First-principles data

Crystal; Space group; System; Theory; Volume [Å³/atom]; experiment
rhombohedral PdCoSi4; R-3m, #166; P = 1.5 GPa; PET-OMat-S (machine-learned potential); 14.3; -
cubic strontium difluoride; Fm-3m, #225; -; MACE-MPA-0 (machine-learned potential); 17.0; volume = 15.54 Å³/atom (diffraction)
Ga2Al3SbAs4; I-4m2; -; GGA-PBEsol; 24.1; -
hexagonal indium monobismuthide (InBi); P6_3mc, #186; -; GGA-PBE; 40.1; InBi (P4/nmm): volume = 29.88 Å³/atom (diffraction)